[r²SCAN+U] Mg3NiO4 (Pm-3m): dE_g/dP = 8.8 meV/GPa, calculated volumetric deformation potential of the energy gap = -1.53 eV, calculated change in the smallest direct energy gap per unit volumetric strain = -1.94 eV, logarithmic derivative of the magnetic moment with respect to volume = 0.09, bulk modulus B = 174 GPa
[DFT (r2SCAN)] BN (F-43m): dE_g/dP = 3.3 meV/GPa, calculated volumetric deformation potential of the energy gap = -1.30 eV, calculated change in the smallest direct energy gap per unit volumetric strain = -5.01 eV, bulk modulus B = 392 GPa [experiment: bulk modulus 401 GPa (zincblende, ceramic); BN (P63/mmc): pressure slope of the gap -36 meV/GPa (for the indirect gap, from the optical absorption edge)]
[r²SCAN+U] Mg2CrSbO6 (P2_1/m): dE_g/dP = 17.4 meV/GPa, calculated volumetric deformation potential of the energy gap = -3.21 eV, calculated change in the smallest direct energy gap per unit volumetric strain = -3.21 eV, logarithmic derivative of the magnetic moment with respect to volume = 0.13, bulk modulus B = 185 GPa
[r²SCAN+rVV10] Rb3LaBi2S6 (C2/m): dE_g/dP = 41.9 meV/GPa, calculated volumetric deformation potential of the energy gap = -1.83 eV, calculated change in the smallest direct energy gap per unit volumetric strain = -1.86 eV, bulk modulus B = 43.6 GPa
[r²SCAN+U] AgNi(SO4)2 (P-1): dE_g/dP = 12.1 meV/GPa, calculated volumetric deformation potential of the energy gap = -0.28 eV, calculated change in the smallest direct energy gap per unit volumetric strain = -0.39 eV, logarithmic derivative of the magnetic moment with respect to volume = -0.37, bulk modulus B = 23.2 GPa
[r²SCAN+rVV10] Ca3As2P (P-62m): dE_g/dP = -5.7 meV/GPa, calculated volumetric deformation potential of the energy gap = 0.31 eV, bulk modulus B = 54.1 GPa
[r²SCAN+rVV10] Ba2AlCrTe5 (Cmc2_1): dE_g/dP = 19.7 meV/GPa, calculated volumetric deformation potential of the energy gap = -0.64 eV, calculated change in the smallest direct energy gap per unit volumetric strain = -0.43 eV, logarithmic derivative of the magnetic moment with respect to volume = 0.35, bulk modulus B = 32.7 GPa
[DFT (r2SCAN)] thenardite (Na2SO4): dE_g/dP = 104 meV/GPa, calculated volumetric deformation potential of the energy gap = -4.89 eV, calculated change in the smallest direct energy gap per unit volumetric strain = -5.13 eV, bulk modulus B = 47.3 GPa [experiment: bulk modulus 43.4 GPa (thenardite, single crystal, 298 K, adiabatic)]
[r²SCAN+rVV10] InSbS (C2/m): dE_g/dP = -93.4 meV/GPa, calculated volumetric deformation potential of the energy gap = 1.68 eV, calculated change in the smallest direct energy gap per unit volumetric strain = 3.49 eV, bulk modulus B = 18.0 GPa
[DFT (r2SCAN)] SmPS (Pnma) (remark: 4f levels left out): dE_g/dP = 19.3 meV/GPa, calculated volumetric deformation potential of the energy gap = -1.61 eV, calculated change in the smallest direct energy gap per unit volumetric strain = 1.23 eV, bulk modulus B = 83.4 GPa
[DFT (r2SCAN)] Y2RhSbO7 (Imma): dE_g/dP = 18.4 meV/GPa, calculated volumetric deformation potential of the energy gap = -3.60 eV, calculated change in the smallest direct energy gap per unit volumetric strain = -2.33 eV, bulk modulus B = 195 GPa
[r²SCAN+rVV10] PbS (P6_3/mmc): dE_g/dP = -90.4 meV/GPa, calculated volumetric deformation potential of the energy gap = 5.18 eV, calculated change in the smallest direct energy gap per unit volumetric strain = 2.43 eV, bulk modulus B = 57.4 GPa [experiment: PbS (Fm-3m): pressure slope of the gap -91.5 meV/GPa (conduction minimum at L); PbS (galena, Fm-3m): bulk modulus 59.3 GPa]